Q: What does OFR2 give for orthorhombic hafnium palladium silicide (Hf3Pd4Si4) [#71]?
A: The density of states within about 0.4 eV of the Fermi energy is 0.330 states/eV per atom.

Task: estimate the WC result for 8H-SiC (-1.6% (11-20) biaxial strain).
Answer: hole effective mass m_h* harmonically averaged over directions 0.588 mₑ
As measured, unstrained SiC (alpha, wurtzite, P63mc) has a hole mass of 1 m_e (300 K).

Task: estimate the MVS result for monoclinic Mn2GeCl6 [#12] (remark: doubtful).
Answer: CBM effective mass 1.81 mₑ

Q: What does mBJ give for monoclinic CaMg3Ge8O20 [#6] (remark: doubtful)?
A: The hole effective mass m_h* harmonically averaged over directions is 3.106 mₑ.

Q: What does PET-OMAD-S+D3(BJ) (machine-learned potential) give for monoclinic CBr4 [#15] (at 4 GPa)?
A: The mean atomic volume is 22.0 Å³ per atom.
Experimentally, CBr4 (C2/c) at ambient pressure has a volume of 31.88 Å³/atom (diffraction).

Task: estimate the SevenNet-0 (machine-learned potential) result for orthorhombic WSn2 intermetallic [#70].
Answer: modulus of rigidity (Hill average) 29.85 GPa, polycrystalline Young's modulus (Hill) 82.89 GPa, ν_VRH 0.388, longitudinal wave velocity of the polycrystalline aggregate 3.874 km/s, polycrystalline shear wave velocity 1.656 km/s and elastic-constant Debye temperature T_D 200.6 K

Q: What does GFN1-xTB (tight binding) give for rhombohedral ordered Sn0.5Ge1.5C5 [#160]?
A: The theoretical E_gap is 0.00 eV.

Q: What does HSE06 give for tetragonal H4Pb2CuO4Cl2 [#99]?
A: The magnetic moment is 0.08 μB per atom.

Task: estimate the PET-OMat-S (machine-learned potential) result for Nb8Co4SnSb3 [Cm].
Answer: modulus of rigidity (Hill average) 52.07 GPa, polycrystalline Young's modulus (Hill) 139.8 GPa, ν_VRH 0.343, longitudinal wave velocity of the polycrystalline aggregate 5.044 km/s, polycrystalline shear wave velocity 2.467 km/s and elastic-constant Debye temperature T_D 316.3 K

Task: estimate the r2SCAN result for cubic Ba3SiO [#221].
Answer: longitudinal wave velocity of the polycrystalline aggregate 4.033 km/s, polycrystalline shear wave velocity 2.366 km/s and elastic-constant Debye temperature T_D 249.2 K

Task: estimate the PET-OMat-S (machine-learned potential) result for tetragonal Sc2CoIn8 intermetallic [#123].
Answer: mean atomic volume 22.3 Å³ per atom

Q: What does r2SCAN give for rhombohedral gadolinium platinum aluminum germanide (GdPtAl4Ge2) [#166]?
A: The density of states within about 0.2 eV of the Fermi energy is 0.181 states/eV per atom, the spin polarization near the Fermi level is 14.80 % and the maximum site-projected spin moment is 7.096 Bohr magnetons.

Task: estimate the PET-OMAD-S (machine-learned potential) result for Bi [P63/mmc].
Answer: relative total energy (Pnma phase taken as zero) 101.1 meV/atom

Task: estimate the r2SCAN+D3(BJ) result for C16H20S2 [P-1] (at 2 GPa).
Answer: mean atomic volume 8.1 Å³ per atom

Task: estimate the r2SCAN result for monoclinic La4SiO8 [#12].
Answer: average first-shell bond length around the La site 2.473 Å

Q: What does LDA give for MgNa2SnS4 [I-4]?
A: The CBM effective mass is 0.31 mₑ.

Task: estimate the PBEsol+DMFT result for trigonal manganese cobalt germanide (Mn2Co3Ge) [#164].
Answer: maximum dynamically screened moment of a d shell in the paramagnetic state 3.339 Bohr magnetons and largest unscreened (instantaneous) d-shell local moment 3.534 Bohr magnetons

Task: estimate the PET-OMat-S (machine-learned potential) result for tetragonal Cu2CdGeSe4 (+2% (001) biaxial strain).
Answer: strain energy per atom 3.336 meV/atom and average in-plane stress (tensile positive) 1.094 GPa

Task: estimate the PBEsol result for cubic chromium iron selenide (CrFe3Se4) [#215] (remark: doubtful).
Answer: mean atomic volume 19.8 Å³ per atom

Task: estimate the PBEsol result for monoclinic CaPdGa intermetallic [#14].
Answer: frequency of the lowest Γ-point optical mode (negative values denote imaginary frequencies) 36.50 cm⁻¹

Task: estimate the HSE06+D3 result for rhombohedral CBrAs [#160] (-1% (0001) biaxial strain).
Answer: mean atomic volume 33.1 Å³ per atom

Task: estimate the r2SCAN result for tetragonal cadmium copper oxide (CdCu4O5) [#139].
Answer: crystallographic density D_x 7.266 g/cm³, nearest-neighbor distance averaged over all atoms 2.010 Å, lattice parameter a 3.108 Å, length of lattice vector c 21.12 Å and mean Cu-site bond distance (CN = 6) 2.149 Å

Q: What does OFR2 give for tetragonal MgMnRu4Ga2 intermetallic [#123] (P4/mmm configuration, 100% heteroatomic pairs)?
A: The magnetic moment is 0.24 μB per atom.

Q: What does DD-RSH-CAM give for orthorhombic potassium silver oxide (K7AgO4) [#44]?
A: The theoretical E_gap is 2.66 eV.